Computed values

- Bi$_2$InTe$_3$Cl$_3$ (space group R-3, no. 148): r2SCAN+rVV10 calculated band gap 1.90 eV
- BaCa$_2$F$_6$ (space group C2/c, no. 15): hybrid DFT (HSE06) calculated band gap 8.94 eV
- KBiP2O7 (space group Cmcm, no. 63): DD-r2SCANH with spin-orbit coupling calculated band gap 6.44 eV
- Ba$_5$Mg$_2$Th$_2$O$_{11}$ (space group I4/mmm, no. 139): hybrid DFT (HSE06) calculated band gap 3.56 eV
- NaAg$_3$Bi$_2$O$_6$ (space group C2, no. 5): hybrid DFT (HSE06) calculated band gap 2.19 eV
- Li3SbS4 (space group Pmn21): DFT (PBEsol) calculated band gap 2.12 eV
- tetragonal potassium azide: hybrid DFT (HSE06) calculated band gap 5.57 eV
- Sr$_2$Eu$_2$P$_2$O (space group I4/mmm, no. 139): r2SCAN+rVV10 calculated band gap 0.00 eV
- half-Heusler LiCdSb: r2SCAN+rVV10 calculated band gap 0.81 eV
- lithium hexachloroindate (Li$_3$InCl$_6$) (space group C2/m, no. 12): r2SCAN+rVV10 calculated band gap 3.73 eV
- Li2Ba2BeSi5O14 (space group C2), start: r²SCAN: GW (G0W0@r2SCAN) calculated band gap 8.21 eV
- La$_9$Ni$_2$Sb$_3$As$_6$ (space group P-3m1, no. 164): DFT (r2SCAN) calculated band gap 0.00 eV
- thallium monoselenide (TlSe) (space group R-3m, no. 166): DFT (r2SCAN) calculated band gap 0.00 eV [measured: TlSe (I4/mcm): band gap 0.74 eV]
- KCl$_2$ (space group C2/m, no. 12): hybrid DFT (HSE06) calculated band gap 3.76 eV
- α-trilithium borate: DFT (r2SCAN) calculated band gap 5.81 eV
- Y2SeS2 (space group Immm): hybrid DFT (HSE06) calculated band gap 2.75 eV
- LiCuF$_4$ (space group P2$_1$/c, no. 14): hybrid DFT (HSE06) calculated band gap 3.30 eV
- Cs$_2$LuAlO$_4$ (space group P2$_1$, no. 4): DFT (r2SCAN) calculated band gap 4.22 eV
- Y$_3$Mg$_2$N$_4$Cl (space group P-3m1, no. 164): hybrid DFT (HSE06) calculated band gap 0.08 eV
- Cs$_4$FeS$_2$I$_2$ (space group Cmmm, no. 65): r2SCAN+rVV10 calculated band gap 1.96 eV
- Na$_3$LaBi$_2$ (space group P-3m1, no. 164): hybrid DFT (HSE06) calculated band gap 0.85 eV
- Cs2LiAcBr6 (space group Fm-3m): DD-r2SCANH with spin-orbit coupling calculated band gap 7.05 eV
- Sr$_3$SbBr$_3$ (space group Pm-3m, no. 221): HSEsol calculated band gap 2.14 eV
- CsYCdTe$_3$ (space group Cmcm, no. 63): hybrid DFT (HSE06) calculated band gap 2.24 eV